* BaLaFe2O6 (space group P4/mmm, #123): PBEsol+DMFT maximum long-time d-shell magnetic moment in the paramagnetic phase 4.164 μB, max. instantaneous d moment 4.266 μB
* GaBr2I (space group C2/m): LDA (remark: doubtful: it includes the strain energy of another functional's geometry) E_f -0.97 eV atom⁻¹
* Ga2SiO5 (space group Cmcm): r2SCAN average electron effective mass 0.35 m₀
* IrCo3Ni3 (space group R3m, #160): SevenNet-0 (machine-learned potential) (remark: without LO-TO splitting) top zone-centre optical mode 301 1/cm
* Fe2Pt3Pd7 (space group C2/m, #12), +3.6% shear deformation between [010] and [100]: LDA magnetic moment per atom 0.74 Bohr magnetons per atom
* Hf2Co2Au (space group P4/mbm, #127): HSE06 DOS near E_F (about ±0.2 eV) 0.477 states/eV per atom
* ordered Si0.5Ge0.5O2 (space group P21, #4): SevenNet-0 (machine-learned potential) E_f -2.25 eV atom⁻¹
* ordered Rb1.5Na0.5AuAs (space group Pm, #6): r2SCANh calculated bandgap 1.47 eV
* ordered ZrIrIn0.5Al0.5 (space group P-6m2, #187): HSE06 DOS near E_F (about ±0.2 eV) 0.368 states/eV per atom
* Ca3WO6 (space group P21/c), +1.5% biaxial strain in the (100) plane, other dimensions held: r2SCAN E_strain 4.979 meV/atom, average in-plane stress (σ_xx + σ_yy)/2 (tensile > 0) 4.387 GPa
* RbMgP (space group P4/nmm, #129): PBEsol bulk modulus 28 GPa
* SrCu3V4O12 (space group C2/m): r2SCAN magnetic moment per atom 0.06 Bohr magnetons per atom
* MnCr6Ga6 (space group Immm, #71): LDA magnetic moment per atom 0.28 Bohr magnetons per atom
* Nd2CoO4 (space group I4/mmm, #139): PBEsol mean atomic volume 12.5 Å³ per atom
* MoSTe (space group Imma): AM05 (remark: doubtful: it includes the strain energy of another functional's geometry) E_f -0.04 eV atom⁻¹
* Fe5Pt4Ni (space group Pmmm, #47): PBEsol mean atomic volume 12.9 Å³ per atom
* Mn2CuGe (space group P4/mmm, #123), udud magnetic order: AM05 magnetic moment per atom 0.00 Bohr magnetons per atom
* PbCd3S4 (space group Pm, #6): r2SCAN average electron effective mass 0.31 m₀
* wurtzite-stannite CZSiS, uniaxially strained by +0.75% along [001]: r2SCAN strong-absorption edge at α = 10 × 10⁴ cm⁻¹ 3.197 eV, reflectance at 589 nm 23.55 %, refractive index at a wavelength of 589 nm 2.885, extinction coefficient κ (λ = 589 nm) 0.047, refractive index at a wavelength of 193 nm 2.570, extinction coefficient κ (λ = 193 nm) 1.573
* Zr4MoN4 (space group I4/m, #87), (001) plane strained biaxially by +0.75%: PET-MAD-S 1.6 (machine-learned potential) E_strain 2.265 meV/atom, average in-plane stress (σ_xx + σ_yy)/2 (tensile > 0) 3.722 GPa
* Y2RuZnC (space group P4/mmm, #123): PBEsol mean atomic volume 18.5 Å³ per atom
* MgCd3SeTe3 (space group P3m1): PET-OMat-S (machine-learned potential) lowest q = 0 optical phonon frequency ν_opt (minus sign if imaginary) 25.66 1/cm
* Fe3Co2PdNi6 (space group Pmm2, #25): HSE12s (remark: doubtful: the cell isn't fully relaxed) magnetic moment per atom 1.72 Bohr magnetons per atom
* CS14 (space group R-3m, #166), at p = 6 GPa: mBEEF (remark: doubtful) average electron effective mass 1.85 m₀
* orthorhombic-I zirconium oxide, (001) plane strained biaxially by -1.6%: r2SCAN calculated bandgap 4.39 eV; vs experiment: ZrO2 (phase not stated): band gap 5.8 eV (gate oxide)
* Ba2PH (space group P4/nmm, #129), constrained to the Ba2AsH lattice: PBEsol stiffness matrix element C11 34.24 GPa, stiffness matrix element C12 42.80 GPa, stiffness matrix element C13 12.90 GPa, stiffness matrix element C33 78.37 GPa, stiffness matrix element C44 9.36 GPa
* ordered In2.5Al0.5P2Bi (space group P3m1, #156): rVV10 calculated bandgap 0.00 eV
* BaHfSb2O8 (space group C2/m, #12), (001) plane strained biaxially by +1.5%: r2SCAN calculated lowest direct bandgap 3.111 eV
* Rb2PbTe2 (space group Ibam, #72): AM05 (remark: doubtful) average electron effective mass 0.86 m₀
* C3H3ClN2O3 (space group P21/m, #11): r2SCAN+D4 hole effective mass m_h* harmonically averaged over directions 3.528 m₀
* In5AlP5Sb (space group Pmm2, #25), uniaxially strained by -1% along [100]: GFN1-xTB (tight binding) mean atomic volume 26.4 Å³ per atom
* NaLiZnS2 (space group P3m1, #156), (0001) plane strained biaxially by -0.75%: HSE12 calculated lowest direct bandgap 3.460 eV, hole effective mass m_h* harmonically averaged over directions 0.754 m₀; vs experiment: unstrained NaLiZnS2 (alloy, P-3m1): band gap 3.41 eV (UV-Vis transmission)